Computed values

We ran PET-OMat-S+D3(BJ) (machine-learned potential) on AlB7N8 (space group Cmm2) and found that its volume is 9.0 Å3/atom. We ran GFN1-xTB (tight binding) on NbSSe (space group P3m1) (+2.4% biaxial strain in the (0001) plane) and found that its volume is 16.8 Å3/atom. When Ta2InC (space group P63/mmc) is calculated with PW91, the volume is 15.9 Å3/atom. When L12 MnZn3 (space group Pm-3m) (spins alternating (111) planes) is calculated with GGA-PBE, the volume is 13.8 Å3/atom. Experiment gives MnZn3 (Pm-3m) a volume of 14.38 Å³/atom (diffraction). We ran GGA-PBEsol on InGa2Al3N6 (space group P3m1) (-1.6% biaxial strain in the (11-20) plane) and found that its volume is 11.3 Å3/atom. We ran GGA-PBE on ThMn12-type Be12Ti (+0.75% biaxial strain in the (100) plane) and found that its volume is 8.7 Å3/atom. We ran GGA-PBEsol on caesium silver indium chloride double perovskite (+2% uniaxial strain along [111]) and found that its volume is 28.1 Å3/atom. Experiment gives unstrained Cs2AgInCl6 (Fm-3m) a volume of 28.68 Å³/atom (213 K, diffraction). When β-gallium monosulfide is calculated with PBE+D3(BJ), the volume is 21.8 Å3/atom. Measurements on it find a volume of 21.57 Å³/atom (diffraction). We ran MACE-MPA-0 (machine-learned potential) on ordered Cd0.5Zn0.5S (space group Cm) and found that its volume is 23.0 Å3/atom. We ran revPBE on cubic perovskite LaO3Sc and found that its volume is 13.8 Å3/atom. Experimentally, LaO3Sc (Pnma) has a volume of 13.31 Å³/atom (diffraction). We ran MEAM (force field) on palladium (space group Cmcm) and found that its volume is 15.4 Å3/atom. As measured, Pd (Fm-3m) has a volume of 14.75 Å³/atom (diffraction). When As2In4PSb (space group Amm2) (+1.6% uniaxial strain along [010]) is calculated with GFN1-xTB (tight binding), the volume is 29.2 Å3/atom. When tungsten silicide (space group Fm-3m) is calculated with GGA-PBE, the volume is 17.0 Å3/atom. In experiments on WSi2 (I4/mmm), the volume is 13.48 Å³/atom (diffraction). We ran r²SCAN on Si2GeSn (space group Pmm2) (+3% biaxial strain in the (001) plane) and found that its volume is 25.0 Å3/atom. We ran GGA-PBE on AlGaS3 (space group C2/m) and found that its volume is 19.4 Å3/atom. We ran GGA-PBEsol on PZnZr (space group P-62m) (+2.4% uniaxial strain along [0001]) and found that its volume is 15.7 Å3/atom. We ran MACE-MPA-0 (machine-learned potential) on ordered Ba0.75Sr0.25Te (space group Pm-3m) and found that its volume is 42.9 Å3/atom. We ran GGA-PBE on AlGa2O6Sc (space group Cm) and found that its volume is 11.3 Å3/atom. When Hf2NbO8Zr (space group Pmm2) is calculated with GGA-PBEsol, the volume is 10.8 Å3/atom. When IrO8Ru3 (space group C2/m) is calculated with MACE-MPA-0 (machine-learned potential), the volume is 11.0 Å3/atom. We ran SevenNet-0 (machine-learned potential) on O8Si2SnTi (space group Imm2) and found that its volume is 9.8 Å3/atom. We ran SevenNet-l3i5 (machine-learned potential) on PdNi5Al6 (space group C2/m) (-0.75% biaxial strain in the (010) plane) and found that its volume is 12.5 Å3/atom. We ran GGA-PBEsol on ordered Sr0.5Ca0.5O (space group P-6m2) and found that its volume is 15.1 Å3/atom. When Tl2MgZnH6 (space group Fm-3m) (+0.8% biaxial strain in the (110) plane) is calculated with GGA-PBE, the volume is 13.0 Å3/atom.